Calculated properties

Sc4Pd5Ag [#123] by r²SCAN -> volume per atom 17.4 Å³/atom
Sc2NiAl3 [#194] by r²SCAN -> volume per atom 16.6 Å³/atom
C4H14CoN2O6P2 [C2/c] by r2SCAN+rVV10 -> volume per atom 9.2 Å³/atom [lab value: volume 9.47 Å³/atom (293 K, diffraction)]
AgPbOBr [P4/nmm] by r2SCAN+rVV10 -> volume per atom 26.4 Å³/atom
Cs2PbPdF6 [#225] by r²SCAN -> volume per atom 19.4 Å³/atom
CsLiSrCl4 [P21/m] by r2SCAN+rVV10 -> volume per atom 28.5 Å³/atom
Co2CrTe6 [#146] by r²SCAN -> volume per atom 23.3 Å³/atom
PbCuAsS3 [#31] by r²SCAN -> volume per atom 23.1 Å³/atom [lab value: volume 22.44 Å³/atom (diffraction)]
Mg3WPd12 [P4/mmm] by r²SCAN -> volume per atom 15.1 Å³/atom
ScHf4In5 [#123] by r²SCAN -> volume per atom 21.5 Å³/atom
Ti3CoZn [#11] by r²SCAN -> volume per atom 15.3 Å³/atom
GaGe2Sb [#122] by r2SCAN+rVV10 -> volume per atom 25.7 Å³/atom